Computed values

| crystal | space group | case | experiment | method | result |
|---|---|---|---|---|---|
| Mg2CdZnSe4 (magnesium cadmium zinc selenide) | Pm | - | - | GGA-PBEsol | ε(0) 9.0 |
| cotunnite-type BaH2 | - | +2.4% [100] uniaxial strain | unstrained BaH2 (Pnma): volume 18.54 Å³/atom (diffraction) | GGA-PBEsol | volume per atom 17.7 Å³ per atom |
| ordered Sn0.5Ge0.5O2 | P21/c | under biaxial strain of -0.5% in the (001) plane | - | GGA-PBE | cell parameter a 5.513 Å; b 4.670 Å; lattice parameter c 5.567 Å; crystal density 6.392 g/cc; average nearest-neighbour interatomic distance 1.936 Å; minimum first-shell coordination distance d_min of Ge 1.883 Å |
| MoN (molybdenum nitride) | P63/mmc | -3% [0001] uniaxial strain | unstrained MoN (P63mc): volume 10.01 Å³/atom (diffraction) | PET-OMAD-S (machine-learned potential) | volume per atom 9.7 Å³ per atom |
| Zr2SSe3 | P-3m1 | - | - | PBE+D3(BJ) | ΔH_f -1.27 eV atom⁻¹ |
| Ag2AsBiK4 | Amm2 | under biaxial strain of -1.5% in the (001) plane | - | PET-MAD-S 1.6+D3(BJ) (machine-learned potential) | volume per atom 31.0 Å³ per atom |
| Sc3InN4 | C2/m | +2% biaxial strain in the (001) plane, other dimensions held | - | GGA-PBEsol | energy difference ΔE with respect to the unstrained lattice 13.21 meV atom⁻¹; mean in-plane stress (negative in compression) 8.854 GPa |
| Co3NiSi8 (cobalt nickel silicide) | Cmmm | under biaxial strain of -1.5% in the (001) plane | - | GGA-PBEsol | volume per atom 12.4 Å³ per atom |
| ordered GaTe0.75Se0.25 | P3m1 | under uniaxial strain of +3% in the [0001] direction, other dimensions fixed | - | HSE06@PBE | calculated minimum direct energy gap 1.091 eV |
| ScAl3O6 (scandium aluminum oxide) | R3 | - | - | GGA-PBEsol | elastic stiffness c33 355.3 GPa; elastic stiffness c44 117.1 GPa; Voigt-Reuss-Hill Poisson ratio ν_VRH 0.268; speed of sound (longitudinal, polycrystalline) 9.750 km s⁻¹; polycrystalline shear wave velocity 5.486 km s⁻¹; θ_D from elastic constants 866.0 K |
| GaAl2P3 | I-4m2 | - | - | GGA-PBEsol | ΔH_f -0.52 eV atom⁻¹ |
| bcc Ag | - | - | - | LDA | average band velocity magnitude at E_F 13.95 10⁵ m/s; elastic stiffness c11 126.5 GPa; elastic stiffness c12 139.1 GPa; elastic stiffness c44 74.85 GPa |
| CdSnBr4 (cadmium tin bromide) | P4/nmm | - | - | rVV10 | min. optical phonon freq. at Γ (imag. as negative) -53.90 cm-1 |
| TaW2Mo intermetallic | P2/m | +1% [010] uniaxial strain | - | WC | density of states within about 0.2 eV of the Fermi energy 0.383 states/eV per atom; average band velocity magnitude at E_F 7.732 10⁵ m/s |
| Y2GaAlN4 (yttrium gallium aluminum nitride) | P3m1 | at 3 GPa | - | WC | volume per atom 14.1 Å³ per atom |
| Ba2ZrTiO6 | Pmm2 | +2% biaxial strain in the (001) plane | - | WC | energy difference ΔE with respect to the unstrained lattice 11.37 meV atom⁻¹; mean in-plane stress (negative in compression) 6.284 GPa |